According to r2SCAN, LaMnGa (space group Amm2) has a maximum local magnetic moment of 4.22 μB, a spontaneous magnetization of 0.17 T, an absolute spin polarisation at the Fermi level of 29 % and a FM stabilisation energy against the most favourable competing order of -138 meV per magnetic atom.

According to r2SCAN, perovskite MnVO3 (space group Pnma) has a magnetization M of 0.00 μB/atom.

At the PBEsol+DMFT at 600 K with a fixed double counting level, CsBaFe4As4 (space group P4/mmm) (double counting: fixed, kelvin: 600) shows a spectral weight on magnetic ions normalised to the total at the poorer edge of the DMFT energy gap, assigned 0 if there is no gap or a broad band sets it of 0.0 %.

According to r2SCAN+rVV10, SrAl2S4 (space group I-4) has an average volume per atom of 23.8 A^3/atom.

According to r2SCAN, Ti2Ta (space group P6/mmm) has an average volume per atom of 17.7 A^3/atom.

Measurements on Na3AlF6 (P21/c) find a volume of 11.74 Å³/atom (diffraction). According to the RPA on the volume (on PBEsol's orbitals), cryolite (Na3AlF6) has a volume in the random-phase approximation of 11.71 A^3/atom.

According to r2SCAN+rVV10, Pd5Br2Cl8 (space group C2/m) has a density ρ of 4.66 g/cm3, a formation energy ΔEcp relative to the most competing phases of 28 meV per atom and an E_coh of 3.00 eV atom⁻¹.

At the r2SCAN+D4 level, SbTeI (space group C2/m) shows a reaction energy for release of solid iodine of 0.57 eV per I atom.

According to a Pourbaix diagram (r2SCAN+rVV10, with tabulated energies of ions and oxides), GaOSe (space group P21) has a worst-case fractional loss of atoms except O and H by dissolution or volatilisation at pH 1 for potentials from −0.7 to 0.7 V of 100 %, a volume ratio of oxygen-containing solid products to the parent phase at its least stable potential between −0.7 and 0.7 V at pH 1 of 0.0 and a maximum Pourbaix decomposition energy at pH 1 from −0.7 to 0.7 V of 0.57 eV atom⁻¹.

At the r2SCAN+rVV10 level, RbRu(CN)3 (space group Fm-3m) shows a formation energy of -0.20 eV atom⁻¹.

According to a study of an altermagnet's splitting in HSE06 (with r2SCAN+U's k-mesh correction), orthoferrite SmFeO3 (space group Pnma) (remark: from a coarse k-mesh) has a HSE06 mean altermagnetic band splitting of 0.010 eV.

When Mg(OH)2 (P-3m1) is measured, the density is 2.37 g/cm³. At the r2SCAN+D3 level, brucite Mg(OH)2 (space group P-3m1) shows a density ρ of 2.48 g/cm3 and a formation energy ΔEcp relative to the most competing phases of -20 meV per atom.

According to r2SCAN, Mn3NiZnGa (space group P3m1) has an average volume per atom of 13.7 A^3/atom.

According to r2SCAN, V2WSi (space group Ama2) has a formation energy of -0.45 eV atom⁻¹.

At the PBE level, CsCuHfSe3 (space group Cmcm) shows a density ρ of 6.21 g/cm3 and an E_coh of 4.21 eV atom⁻¹.

At the HSE06 level, Cs2ThI3Cl3 (space group R3m) shows a theoretical Eg (direct) of 4.46 eV.

According to r2SCAN, NiAu(CN)3 (space group P21/m) has a density ρ of 4.45 g/cm3, a formation energy ΔEcp relative to the most competing phases of 441 meV per atom and an E_coh of 5.23 eV atom⁻¹.

According to r2SCAN, VO (space group Pm-3m) has a B0 of 244 GPa.

According to r2SCAN+U, Li2Fe4MoO8 (space group C2/m) has a maximum local magnetic moment of 3.97 μB, a spontaneous magnetization of 1.21 T and a FM stabilisation energy against the most favourable competing order of -49.6 meV per magnetic atom.

According to r2SCAN, BaSnF6 (space group R-3) has a magnetization M of 0.00 μB/atom.

At the r2SCAN+U level, FePdF6 (space group R-3) shows a maximum local magnetic moment of 3.99 μB and a spontaneous magnetization of 0.46 T.

According to r2SCAN+U, MnV4O5 (space group R-3m) has a density ρ of 5.48 g/cm3 and a formation energy ΔEcp relative to the most competing phases of 50 meV per atom.

At the r2SCAN level, ZrReNi2B2 (space group Cmmm) shows a density ρ of 10.14 g/cm3, a formation energy ΔEcp relative to the most competing phases of 101 meV per atom, an E_coh of 6.32 eV atom⁻¹ and an electronic DOS g(EF) of 0.37 per eV per atom.

At the r2SCAN+rVV10 level, MoBrCl2 (space group Cmc21) shows an average volume per atom of 24.9 A^3/atom.